Calculated properties

Formula & Space group & Case & Method & Result & measured \\
\hline
RuIr3In4 & Im-3m & - & r²SCAN+rVV10 & ρ_calc 14.36 g/cm3; energy above the convex hull of competing phases 56 meV atom⁻¹; atomisation energy per atom 5.16 eV per atom; total DOS at the Fermi energy 0.22 per eV per atom & - \\
LiNiRhSb & P4/nmm & - & GGA-PBEsol & magnetic moment 0.0 μB/atom & - \\
ordered Ge0.5Si0.5 & P3112 & - & r²SCAN+rVV10 & average volume per atom 23 Å³ per atom & - \\
In5As3Se3 & Pmm2 & - & AMSET without the carriers' screening of phonons (r²SCAN's bands fitted to HSE06's, with spin-orbit coupling) & fraction of hole scattering due to polar phonons in the pure crystal at 600 K 92 %; best-to-worst-axis S²σ ratio at 600 K from AMSET, at the hole concentration that maximises the best-axis S²σ 12.6; AMSET best-axis power factor S²σ at optimal hole doping at 600 K 17.6 μW/(cm K²); hole conductivity σ_p from AMSET (10¹⁹ holes/cm³, 600 K) 10 S/cm; hole drift mobility μ computed using AMSET at a carrier density of 10¹⁹ cm⁻³ and 600 K 6 cm²/(V s) & - \\
CaBeAlSiAs & P3m1 & - & r2SCAN meta-GGA & magnetic moment 0.0 μB/atom & - \\
wurtzite LiBr & P63mc & - & r2SCAN meta-GGA & ion-clamped dielectric constant (r²SCAN) 2.65 & LiBr (Fm-3m): electronic permittivity = 3.16 (293 K) \\
SrNiO3 & C2/c & (10-1) surface, no spin & r²SCAN+U+rVV10 & E_surf 1.1 J m⁻² & - \\
(112)-oriented MoTc4BeSi2 surface & I4/mcm & - & r2SCAN meta-GGA & E_surf 2.5 J m⁻² & - \\